Calculated properties

| Crystal | Symmetry | experimental value | Functional | Remark | Result |
|---|---|---|---|---|---|
| Re₂P | Pnma | - | RPBE | - | second-order elastic constant C33 482 GPa; second-order elastic constant C44 203 GPa; second-order elastic constant C66 172 GPa |
| B1 yttrium mononitride | - | a = 4.877 Å (NaCl type, 296 K) | r2SCAN+rVV10 | - | unit-cell parameter a 4.885 Å |
| bismuthinite (Bi2S3) | Pnma | - | r2SCANh | the highest polar mode's | zone-center transverse-optic mode frequency ωTO 313 cm^-1 |
| Mn₃B₄ | Immm | volume = 8.24 Å³/atom (diffraction) | DFT-PBEsol | - | mean atomic volume 7.7 Å³/atom |
| inverse spinel copper(II) ferrite | Imma | - | PBE0 | of the electrons alone, at long wavelengths | optical index n 2.32; birefringence δ 0.156 |
| parascandolaite (potassium magnesium trifluoride) | - | - | DFT-PBEsol | the highest polar mode's | zone-center transverse-optic mode frequency ωTO 461 cm^-1 |
| wurtzite zinc(II) sulfide | P6₃mc | shear modulus = 33.3 GPa (single crystal), Young's modulus = 87.3 GPa (single crystal), Poisson's ratio = 0.31 (single crystal), C11 = 131.2 GPa, C12 = 59 GPa (single crystal, ultrasonic), C13 = 46 GPa (single crystal, ultrasonic) | r2SCAN+D4 | - | effective isotropic shear modulus μ 35.3 GPa; E (polycrystalline average) 92.4 GPa; isotropic Poisson's ratio 0.309; second-order elastic constant C11 130 GPa; second-order elastic constant C12 61.1 GPa; second-order elastic constant C13 46.7 GPa |
| rutile NiF2 | P42/mnm | - | r2SCAN+D3 | in its own antiferromagnetic order | net spin moment 0.00 μ_B/atom |
| Pd(IO3)2 | Pbca | a = 5.839, b = 6.037, c = 15.071 Å (293 K, diffraction, on the paper's own axes) | MS2 | - | unit-cell parameter a 6.367 Å; b-axis length 6.267 Å; lattice parameter c 14.135 Å |
| Bi₂Ge₃O₉ | P6₃/m | - | PBE+D3 | - | calculated energy gap 2.99 eV |
| B2 YMg | Pm3̄m | a = 3.796 Å (experiment quoted from Pearson's Handbook) | r2SCAN+D3 | - | unit-cell parameter a 3.789 Å |
| α-tin(II) selenide | Pnma | formation enthalpy = -86.4 kJ/mol | r2SCAN+D4 | - | E_f -0.48 eV atom⁻¹ |
| LaPd₂As₂ | I4/mmm | Debye temperature = 261 K (calorimetric, low-temperature specific heat) | optB86b-vdW | - | longitudinal sound speed cl 4.35 km/s; transverse sound speed cT 2.12 km/s; Debye temperature 262 K |
| CuMnO₂ | C2/m | - | r2SCANh | - | second-order elastic constant C33 410 GPa; second-order elastic constant C44 28.5 GPa; second-order elastic constant C66 47.6 GPa |
| Bi2Mo2O9 | P21/c | - | MS2 | - | unit-cell parameter a 11.830 Å; b-axis length 10.807 Å; lattice parameter c 16.777 Å; angle between the a and c axes 134.56 ° |
| Sr₂Bi₂O₅ | Pnma | - | MS2 | - | E_f -1.99 eV atom⁻¹ |